At the DD-r²SCANH with spin-orbit coupling level, tetragonal barium lanthanum zinc sulfide BaLa2ZnS5 in I4/mcm shows a theoretical bandgap energy of 2.75 eV.

According to HSE06, orthorhombic Ga1 I1 Te1 in Pnnm has a theoretical bandgap energy of 2.37 eV.

At the r²SCAN+U level, monoclinic O48 Ru1 Si16 W7 in C2 (remark: the magnetic order is undecided) shows a maximum magnetic moment on an individual atom of 0.95 μB, a μ0M of 0.16 T and a magnetic energy difference ΔE = E_other − EFM (lowest-energy other order) of -16 meV per magnetic atom.

At the r²SCAN level, Bi2FeGaO6 in R3 shows a magnetic moment of 0.00 Bohr magnetons per atom.

At the r²SCAN level, the (114) surface of YZrRu2 in P4/mmm shows a surface formation energy of 2.17 J/m^2.

According to r²SCAN, a monoclinic lithium lead iodide LiPbI3(001) slab in P21/m has a VBM depth below vacuum of 6.79 eV.

At the r²SCAN+rVV10 level, ThOs4B4 in P42/n shows a mass density of 15.01 g/cm3, a formation energy ΔEcp relative to the most competing phases of -48 meV atom⁻¹, a cohesive energy (E_coh) of 7.80 eV per atom and a DOS(EF) of 0.05 per eV per atom.

At the r²SCAN+rVV10 level, triclinic Cd4 Cl6 O13 Te6 in P-1 shows a theoretical bandgap energy of 3.85 eV.

At the r²SCAN level, a trigonal intermetallic Au2Cd3(01-11) slab in P-3m1 shows a surface formation energy of 0.64 J/m^2.

According to r²SCAN, Ta11InSi24 in C2 has a volume of 14.6 Å^3/atom.

At the HSE06 level, Ca3BN3 in P4/mmm shows a theoretical bandgap energy of 1.42 eV.

Experimentally, Mo2N (I41/amd) has a volume of 11.76 Å³/atom (diffraction). At the GGA-PBEsol level, beta-Mo2N shows a volume of 11.8 Å^3/atom.

At the r²SCAN level, a wolframite-type MnMoO4(110) slab shows a surface formation energy of 0.67 J/m^2.

According to r²SCAN, a hexagonal intermetallic HoMgIn(11-20) slab in P-62m has a surface formation energy of 1.16 J/m^2.

According to GGA-PBEsol, monoclinic platinum tin antimonide Pt3Sn2Sb4 in Pm has an E_form of -0.47 eV per atom.

According to r²SCAN, a tetragonal intermetallic Ta2WSn(102) slab in P42/mmc has an electron work function of 4.39 eV.

According to r²SCAN+rVV10, tetragonal Ba1 S1 Se2 in P-421m has a mass density of 4.96 g/cm3, a formation energy ΔEcp relative to the most competing phases of 52 meV atom⁻¹ and a cohesive energy (E_coh) of 3.91 eV per atom.

According to r²SCAN, cubic strontium osmium hydride Sr2OsH6 in Fm-3m has an E_form of -0.69 eV per atom.

At the r²SCAN level, carlfriesite (CaTe3O8) shows a STH level depth of 1.27 eV and a self-trapped hole (STH) binding energy of 0.412 eV.

According to G0W0 from r²SCAN, monoclinic Ba2 Ge1 P2 in P21/c (start: r²SCAN) has a minimum direct G0W0 band gap (r2SCAN starting point) of 1.33 eV and a G₀W₀/r²SCAN gap difference Eg(direct) − Eg(fundamental) of 0.24 eV.

At the r²SCAN+rVV10 level, orthorhombic hafnium antimonide Hf5Sb3 in Pnma shows a mass density of 12.05 g/cm3, a formation energy ΔEcp relative to the most competing phases of 22 meV atom⁻¹, a cohesive energy (E_coh) of 5.79 eV per atom and a DOS(EF) of 0.62 per eV per atom.

At the r²SCAN level, orthorhombic copper magnesium oxide Cu2Mg11O13 in Immm (remark: the magnetic order is undecided) shows a maximum magnetic moment on an individual atom of 0.65 μB, a μ0M of 0.10 T, a magnitude of the spin polarisation P at the Fermi energy of 100 % and a magnetic energy difference ΔE = E_other − EFM (lowest-energy other order) of 1 meV per magnetic atom.

According to r²SCAN+rVV10, monoclinic sodium gold antimonide NaAu2Sb2 in C2/m has an E_form of -0.23 eV per atom.

At the r²SCAN+rVV10 level, trigonal intermetallic Pd7Ag2 in P-31m shows a mass density of 11.66 g/cm3, a formation energy ΔEcp relative to the most competing phases of 13 meV atom⁻¹, a cohesive energy (E_coh) of 4.17 eV per atom and a DOS(EF) of 1.17 per eV per atom.

According to r²SCAN+rVV10, trigonal gadolinium gold telluride GdAuTe2 in P3m1 has an E_form of -0.95 eV per atom.

According to r²SCAN+rVV10, monoclinic Cu16 Hg7 Ir1 S8 Si8 Te24 in Cm has a maximum magnetic moment on an individual atom of 0.38 μB, a μ0M of 0.00 T and a magnetic energy difference ΔE = E_other − EFM (lowest-energy other order) of -8 meV per magnetic atom.

According to r²SCAN, orthorhombic Ag1 Sb1 Se1 in Pnma has a volume of 29.5 Å^3/atom.

At the r²SCAN level, the (241) surface of Dy2MoO6 in C2/c shows a surface formation energy of 1.02 J/m^2.

According to PBEsol ΔSCF, scaled to measurement, orthorhombic calcium aluminum oxide Ca2Al2O5 in Ima2 has an estimated lowest 4f→5d absorption energy of Ce³⁺ of 3.53 eV.

According to r²SCAN, monoclinic N2 Si1 Sr1 in P21/c has a STH level depth of 0.68 eV and a self-trapped hole (STH) binding energy of 0.05 eV.

According to r²SCAN, a tetragonal intermetallic Ti7RuAl24(100) slab in P4/mmm has a surface formation energy of 1.88 J/m^2.

At the r²SCAN level, tetragonal intermetallic PrAg8Al4 in I4/mmm shows a compression modulus of 99 GPa.